Calculated properties

We ran LDA+SOC on AuIn₂ (space group #225) (under biaxial strain of -3% in the (001) plane) and found that its N(E) within ~0.2 eV of EF is 0.343 states/eV per atom and its avg. Fermi velocity vF is 11.00 10⁵ m/s.
When HfIr₃ (space group #221) (under biaxial strain of -1.2% in the (001) plane) is calculated with r2SCAN, the N(E) within ~0.2 eV of EF is 0.623 states/eV per atom, the avg. Fermi velocity vF is 5.311 10⁵ m/s, the direction-averaged Drude plasma frequency is 6.155 eV, the basal-plane Drude plasma energy ħω_p is 6.213 eV, the Drude ħω_p (c-axis component) is 6.038 eV and the direction-averaged ρλ is 8.245 10⁻¹⁶ Ω m².
We ran LDA on Pd and found that its N(E) within ~0.2 eV of EF is 2.071 states/eV per atom, its avg. Fermi velocity vF is 2.995 10⁵ m/s, its G_VRH is 55.40 GPa, its polycrystalline Young's modulus (Hill) is 153.8 GPa, its C11 is 268.6 GPa and its C12 is 209.9 GPa. When it is measured, the shear modulus is 44 GPa (fcc), the Young's modulus is 123 GPa (polycrystal, 293 K), the C11 is 227 GPa (single crystal) and the C12 is 176 GPa (fcc, 298 K).
When CaGaO (space group P4/nmm) is calculated with r2SCAN (remark: doubtful), the N(E) within ~0.2 eV of EF is 0.156 states/eV per atom and the ρλ along the c-axis is 423.4 10⁻¹⁶ Ω m².
We ran r²SCAN+rVV10 on YB2 (space group P6/mmm) (on the lattice of ScB2) and found that its N(E) within ~0.2 eV of EF is 0.342 states/eV per atom and its avg. Fermi velocity vF is 5.639 10⁵ m/s.
We ran PBE on NbMo (space group Pm-3m) and found that its N(E) within ~0.2 eV of EF is 0.577 states/eV per atom, its avg. Fermi velocity vF is 8.594 10⁵ m/s, its direction-averaged Drude plasma frequency is 8.500 eV, its direction-averaged ρλ is 6.230 10⁻¹⁶ Ω m², its G_VRH is 81.12 GPa and its polycrystalline Young's modulus (Hill) is 216.3 GPa.
We ran PBE on fcc La (space group Fm-3m) (-2% biaxial strain in the (001) plane) and found that its N(E) within ~0.2 eV of EF is 1.905 states/eV per atom, its avg. Fermi velocity vF is 4.155 10⁵ m/s, its direction-averaged Drude plasma frequency is 5.467 eV, its basal-plane Drude plasma energy ħω_p is 5.456 eV, its Drude ħω_p (c-axis component) is 5.490 eV and its direction-averaged ρλ is 7.624 10⁻¹⁶ Ω m².
We ran AM05 on Hf₂RuC (space group #194) (at the lattice parameters of Ti₂RuC) and found that its N(E) within ~0.2 eV of EF is 0.489 states/eV per atom.
When Mo₂NbCN₂ (space group #156) is calculated with optB86b-vdW, the N(E) within ~0.2 eV of EF is 0.331 states/eV per atom.
We ran PBEsol on Li (space group #229) and found that its N(E) within ~0.2 eV of EF is 0.480 states/eV per atom, its avg. Fermi velocity vF is 8.381 10⁵ m/s, its G_VRH is 4.32 GPa, its polycrystalline Young's modulus (Hill) is 11.72 GPa, its C11 is 14.68 GPa and its C12 is 13.18 GPa. In experiments on Li (Im-3m), the shear modulus is 4.2 GPa (β (bcc, A2)), the Young's modulus is 11.5 GPa (bcc), the C11 is 13.4 GPa (single crystal) and the C12 is 11.3 GPa (single crystal, 298 K).
We ran LDA on WAs (space group #109) and found that its N(E) within ~0.2 eV of EF is 0.623 states/eV per atom and its avg. Fermi velocity vF is 4.145 10⁵ m/s.
We ran r2SCAN on VZr₂CN₂ (space group #156) (at the lattice parameters of HfZr₂CN₂) and found that its N(E) within ~0.2 eV of EF is 0.459 states/eV per atom.
When B2 RuAl (space group Pm-3m) (-3% biaxial strain in the (001) plane, other dimensions held) is calculated with PBEsol, the N(E) within ~0.2 eV of EF is 0.703 states/eV per atom, the avg. Fermi velocity vF is 6.100 10⁵ m/s, the direction-averaged Drude plasma frequency is 8.296 eV, the basal-plane Drude plasma energy ħω_p is 8.291 eV, the Drude ħω_p (c-axis component) is 8.307 eV and the direction-averaged ρλ is 5.311 10⁻¹⁶ Ω m².
We ran LAK on V₃S₂ (space group #155) and found that its N(E) within ~0.2 eV of EF is 1.044 states/eV per atom.
When VWCN (space group #160) is calculated with RPBE, the N(E) within ~0.2 eV of EF is 0.453 states/eV per atom and the avg. Fermi velocity vF is 4.394 10⁵ m/s.
We ran WC on Zr₃MoAl₂N₂ (space group #156) (at the lattice parameters of Ti₃MoAl₂N₂) and found that its N(E) within ~0.2 eV of EF is 0.339 states/eV per atom.
When WNb₂ (space group #164) (at the lattice parameters of WMo₂) is calculated with PBEsol, the N(E) within ~0.2 eV of EF is 0.737 states/eV per atom, the avg. Fermi velocity vF is 5.923 10⁵ m/s, the direction-averaged Drude plasma frequency is 8.719 eV, the basal-plane Drude plasma energy ħω_p is 8.703 eV, the Drude ħω_p (c-axis component) is 8.750 eV and the direction-averaged ρλ is 5.530 10⁻¹⁶ Ω m².
We ran PBEsol on CrB-type NiB and found that its N(E) within ~0.2 eV of EF is 0.285 states/eV per atom, its avg. Fermi velocity vF is 4.538 10⁵ m/s, its direction-averaged Drude plasma frequency is 4.916 eV and its direction-averaged ρλ is 11.02 10⁻¹⁶ Ω m².
When PtCoO₂ delafossite is calculated with r2SCAN, the N(E) within ~0.2 eV of EF is 0.113 states/eV per atom, the direction-averaged Drude plasma frequency is 4.812 eV, the basal-plane Drude plasma energy ħω_p is 5.893 eV, the direction-averaged ρλ is 22.28 10⁻¹⁶ Ω m² and the ab-plane ρ × λ is 14.86 10⁻¹⁶ Ω m².
We ran PBEsol on AgInSe₂ (space group #166) (at the lattice parameters of NaInSe₂) and found that its N(E) within ~0.2 eV of EF is 0.318 states/eV per atom and its avg. Fermi velocity vF is 4.077 10⁵ m/s.
When MoRu₂Al (space group #225) is calculated with WC (remark: doubtful: the average over energy may be far from the value at the Fermi level itself, and can even change the other way), the N(E) within ~0.2 eV of EF is 1.111 states/eV per atom.
When La3YN (space group Pm-3m) is calculated with r2SCAN, the N(E) within ~0.2 eV of EF is 0.971 states/eV per atom, the G_VRH is 28.52 GPa, the polycrystalline Young's modulus (Hill) is 72.50 GPa, the C11 is 81.38 GPa, the C12 is 38.48 GPa and the C44 is 34.51 GPa.
We ran PBEsol on hexagonal ReB2 (space group P63/mmc) (at 4 GPa) and found that its N(E) within ~0.2 eV of EF is 0.208 states/eV per atom, its direction-averaged Drude plasma frequency is 6.196 eV, its basal-plane Drude plasma energy ħω_p is 4.605 eV, its Drude ħω_p (c-axis component) is 8.530 eV, its direction-averaged ρλ is 10.68 10⁻¹⁶ Ω m² and its ab-plane ρ × λ is 17.08 10⁻¹⁶ Ω m².
We ran r2SCAN on β1-NiZn and found that its N(E) within ~0.2 eV of EF is 0.282 states/eV per atom and its avg. Fermi velocity vF is 8.048 10⁵ m/s.